{"formula": "GaS", "sg": "R-3m", "case": "at 2 GPa", "expt.": "GaS (P63/mmc) at ambient pressure: volume 21.57 Å³/atom (diffraction)", "xc": "r2SCAN+D3(BJ)", "atomic volume [A^3/atom]": 20}
{"formula": "Mo6Pt7", "sg": "R-3m", "xc": "HISS", "atomic volume [A^3/atom]": 15}
{"formula": "InSe", "sg": "C2/m", "case": "+2% uniaxial strain along [100]", "xc": "r2SCAN+D3(BJ)", "remark": "doubtful: it relaxed to a cell whose proportions differ from the given one's by over 8%", "atomic volume [A^3/atom]": 27}
{"formula": "C10H6Cl2N4", "sg": "P-1", "xc": "HSE06+D3", "atomic volume [A^3/atom]": 12}